First-principles data

Crystal, Space group, Case, Theory, Remark, Result, expt.
Cu2ClBr, No. 26, "(010) surface plane, t_film = 6.6 Å", GGA-PBEsol, -, ionisation energy 5.1 eV, -
PbZr3O4F6, Fm-3m, -, GGA-PBEsol, -, enthalpy of formation -3.4 eV per atom, -
Hf3N2O3, No. 63, "C incorporated on the N sublattice, doped with 12.5% carbon", GGA-PBEsol, -, cell length a 4.045 Å; b lattice parameter 10.47 Å; lattice parameter c 10.50 Å; mean dopant-site bond length (CN = 4) 2.176 Å; ΔV_atom/V_atom 0.549 %, -
Si4Ge3C, Cm, -, PET-MAD-S 1.6 (machine-learned potential), -, enthalpy of formation 0.2 eV per atom, -
Sc2BC2, No. 139, at a (001) biaxial strain of -0.75%, GGA-PBEsol, -, cell length a 3.277 Å; lattice parameter c 10.62 Å, "unstrained Sc2BC2 (I4/mmm): a = 3.326, c = 10.674 Å (diffraction)"
HfWVC3, No. 156, "(11-20) surface plane, t_film = 6.3 Å", GGA-PBE, -, theoretical bandgap energy 0.0 eV, -
TaVH, No. 43, "(010) surface plane, t_film = 9.1 Å", LDA, doubtful: it includes the strain energy of another functional's geometry, specific surface energy 2.3 J m⁻², -
NbSi3C4, No. 156, "Y incorporated on the Nb sublattice, 1 of 4 replaced", GGA-PBEsol, -, cell length a 3.163 Å; lattice parameter c 10.64 Å; mean dopant-site bond length (CN = 4) 2.236 Å; ΔV_atom/V_atom 2.025 %, -
diamond cubic Si, Fd-3m, -, GGA-PBE, -, bulk modulus B 89 GPa, bulk modulus 98 GPa (diamond)
CdMnZnTe3, No. 44, "(010) surface plane, t_film = 4.4 Å", LDA, doubtful: it includes the strain energy of another functional's geometry, specific surface energy 0.4 J m⁻², -
GeSiO4, No. 65, "(010) surface plane, t_film = 12.3 Å", GGA-PBEsol, -, mean NN distance 1.796 Å; slab thickness between the outermost nuclei 11.62 Å; shortest interatomic contact 1.698 Å, -
Fe4Ni, No. 139, -, revPBE, doubtful: it includes the strain energy of another functional's geometry, enthalpy of formation 0.0 eV per atom, -
Si4Ge3Sn, P3m1, "As substituting for Sn, 1 in 4", r²SCAN, doubtful: it includes the strain energy of another functional's geometry, substitution energy 0.0 eV, -
AgCuIn4, No. 97, "neutral missing Cu atom, 24 atoms/cell", r²SCAN, -, DOS near E_F (about ±0.4 eV) 0.397 states/eV per atom, -
NbMoS4, P-6m2, "Cl substituting for S (next to 3 Nb), 1 in 16", PET-OMat-S (machine-learned potential), doubtful: it includes the strain energy of another functional's geometry, substitution energy -1.0 eV, -
hexagonal cadmium telluride, -, "(11-20) surface plane, t_film = 13.8 Å", r²SCAN, -, specific surface energy 0.2 J m⁻², -
BaHfZn2, P4/mmm, "(110) surface, 9.9 Å film", rev-vdW-DF2, doubtful: it includes the strain energy of another functional's geometry, specific surface energy 0.8 J m⁻², -
CoCdAs, P4/nmm, "(100) surface, 10.0 Å film", GGA-PBEsol, -, mean NN distance 2.427 Å; slab thickness between the outermost nuclei 8.495 Å; shortest interatomic contact 2.221 Å, -
Mo4GaSe8, F-43m, "(001) surface, 15.2 Å film", MACE-MPA-0 (machine-learned potential), -, specific surface energy 0.4 J m⁻², -
Ge3Si3N8, Pm, "neutral Si vacancy (site 2 of 3), 28-atom cell", GGA-PBEsol, -, average displacement of first-nearest-neighbor atoms away from the defect site 0.059 Å; largest displacement magnitude among host-lattice atoms 0.183 Å, -
antifluorite diberyllium boride, No. 225, "(111) surface plane, t_film = 7.9 Å", RPBE, -, WF 4.2 eV, -
Cd2SSe, No. 166, "(11-20) surface plane, t_film = 6.0 Å", GGA-PBE, -, WF 5.0 eV, -
β-TeO2, Pbca, "sheet, 2 layers", HSE06@PBE, -, ionisation energy 6.6 eV, -
Mg3ZnO4, Pm-3m, "neutral O vacancy (next to 6 Mg), 32-atom cell, from the pure elements", GGA-PBEsol, -, E_form 6.9 eV, -